DFT results

hexagonal TaPbSe2 in P-6m2, no. 187, -3% uniaxial strain parallel to [11-20] by DFT-r2SCAN => near-Fermi-level density of states (DOS, window half-width ≈ 0.2 eV) 0.392 states/eV per atom, mean Fermi velocity ⟨v_F⟩ 5.464 10⁵ m/s, uniaxial tensile stress (negative in compression) -3.918 GPa
monoclinic Ag5CuIn2 in Pm, no. 6 by DFT-PBEsol => cell volume per atom 17 Å³ per atom
CdSnO3 in C2/m, -1% biaxial strain in the (001) plane by DFT (LDA) => a 13.78 Å, lattice constant b 3.227 Å, cell length c 6.258 Å, mass density 6.895 g/cc, mean nearest-neighbour (NN) spacing 2.033 Å, min. O–1NN distance 1.953 Å [measured: unstrained CdSnO3 (perovskite type, Pnma): density = 7.615 g/cm³ (X-ray cell volume)]
tetragonal AsNbS4 in I-4, no. 82 by DFT-PBEsol => cell volume per atom 26 Å³ per atom
In2AsSb in P-4m2 by mBJ => calculated E_g (direct) 0.192 eV [measured: InAs0.50Sb0.50 (alloy, zinc blende, F-43m): band gap = 0.11 eV (film, 5 K, magneto-infrared transmission)]
NaPdPSe4 in I4/mcm by PET-OMAD-S (machine-learned potential) => frequency of the lowest Γ-point optical mode (negative values denote imaginary frequencies) 32.34 1/cm
monoclinic YNbPtZn in Pm, no. 6, (001) biaxial strain, ε_∥ = +1%, ε_⊥ = 0 by DFT-PBE => mean nearest-neighbour (NN) spacing 2.705 Å, min. Nb–1NN distance 2.643 Å, maximum distance from Nb to its first-shell neighbors 3.447 Å
LaNi2Ge2 in I4/mmm by DFT-PBE => near-Fermi-level density of states (DOS, window half-width ≈ 0.2 eV) 0.780 states/eV per atom
Sr3V2O8 in R-3m by DFT-r2SCAN => cell volume per atom 14 Å³ per atom [measured: volume = 14.10 Å³/atom (diffraction)]
thortveitite-type Sc2Si2O7 by DFT-HSE06 => calculated E_g (direct) 6.629 eV
tetragonal BAlSb2 in P-4m2, no. 115, +1.2% uniaxial strain parallel to [110] by MACE-MPA-0 (machine-learned potential) => energy difference ΔE with respect to the unstrained lattice 0.444 meV/atom, uniaxial tensile stress (negative in compression) 0.501 GPa
orthorhombic Ir2NiCuAl4 in Cmmm, no. 65 by DFT-PBEsol => near-Fermi-level density of states (DOS, window half-width ≈ 0.2 eV) 0.307 states/eV per atom
orthorhombic WTiSi2 in Imm2, no. 44, -1% uniaxial strain parallel to [001] by PET-OMat-S (machine-learned potential) => cell volume per atom 15 Å³ per atom
MoSSe, two-dimensional (2D) nanosheet, -1% in-plane biaxial strain by PET-OMAD-S (machine-learned potential) => energy difference ΔE with respect to the unstrained lattice 2.755 meV/atom, mean in-plane stress (σ_xx + σ_yy)/2 (negative in compression) -1.525 N/m
orthorhombic CaI2 in Pnnm, no. 58, -0.8% uniaxial strain parallel to [010] by DFT (LDA) => calculated energy band gap 3.1 eV [measured: unstrained CaI2 (P-3m1): band gap = 6.0 eV]
monoclinic MoAg in P21/m, no. 11 by EAM (force field) (remark: doubtful) => cell volume per atom 17 Å³ per atom
BaPbZr2O6 in P4/mmm by DFT-PBE => mass density 6.932 g/cc, mean nearest-neighbour (NN) spacing 2.275 Å, a 4.211 Å, cell length c 8.416 Å, average Zr-site bond length (6 nearest neighbors) 2.105 Å
tetragonal ZrPCl in P-4m2, no. 115, P = 1 GPa by TPSS => orientationally averaged effective hole mass (harmonic average) 0.792 m_e
cubic BaTiO3 by DFT-PBE => a 4.029 Å, mass density 5.919 g/cc, mean nearest-neighbour (NN) spacing 2.182 Å, min. O–1NN distance 2.015 Å, maximum distance from O to its first-shell neighbors 2.015 Å [measured: a = 4.009 Å (cubic perovskite, above the Curie point), density = 6.017 g/cm³ (cubic, above 393 K)]
orthorhombic ordered Sn0.75Si0.25O2 in Cmmm, no. 65 by DFT-PBE => mass density 6.242 g/cc, mean nearest-neighbour (NN) spacing 1.928 Å, a 6.607 Å, lattice constant b 6.622 Å, cell length c 6.229 Å, average Si-site bond length (6 nearest neighbors) 1.844 Å
HfPtS4 in P2/m, -0.8% biaxial strain in the (001) plane by LDA (VWN) (remark: doubtful: it includes the strain energy of another functional's geometry) => energy difference ΔE with respect to the unstrained lattice -1.506 meV/atom
monoclinic Mg2MnSe3 in C2/m, no. 12, ε_biax = +1% in the (100) plane by DFT (LDA) => magnetic moment per atom 0.0 μB/atom
AlTiGeN in P-6m2 by DFT (LDA) (remark: doubtful: it includes the strain energy of another functional's geometry) => formation enthalpy -0.5 eV/atom
gray antimony (Sb), ε_biax = +2.25% in the (11-20) plane by DFT-PBEsol (remark: doubtful: the k-mesh, or the interpolation on it, may be too coarse) => near-Fermi-level density of states (DOS, window half-width ≈ 0.2 eV) 0.081 states/eV per atom
B2 CoGa in Pm-3m, no. 221 by RPBE => near-Fermi-level density of states (DOS, window half-width ≈ 0.2 eV) 0.644 states/eV per atom, mean Fermi velocity ⟨v_F⟩ 2.453 10⁵ m/s
trigonal ZrSiC2 in P3m1, no. 156 by PET-OMat-S (machine-learned potential) => G_VRH 47.34 GPa, VRH-averaged elastic modulus E 128.9 GPa, C11 273.3 GPa, C12 86.75 GPa, C13 86.44 GPa, C33 330.6 GPa
karrooite (MgTi2O5) in Cmcm, -1% biaxial strain in the (001) plane by rigid-ion Morse (force field) => cell volume per atom 12 Å³ per atom [measured: unstrained MgTi2O5 (Cmcm): volume = 11.37 Å³/atom (diffraction)]
ZrCoBi in F-43m, -1.5% uniaxial strain along [001], other dimensions held by MACE-MPA-0 (machine-learned potential) => frequency of the lowest Γ-point optical mode (negative values denote imaginary frequencies) 184.9 1/cm
tetragonal In2Ca2AsSb in P4mm, no. 99, keeping the Hg2Ca2AsSb lattice by DFT-PBEsol => near-Fermi-level density of states (DOS, window half-width ≈ 0.2 eV) 0.639 states/eV per atom
rhombohedral TaWCN in R3m, no. 160 by DFT-PBE (remark: doubtful: it includes the strain energy of another functional's geometry) => formation enthalpy -0.4 eV/atom
SnTi2S6 in P-3m1 by PBE+D3(BJ) (remark: without LO-TO splitting) => highest optical phonon frequency at Γ 382 1/cm
monoclinic Sr2SnRuO6 in C2/m, no. 12 by DFT-r2SCAN => cell volume per atom 13 Å³ per atom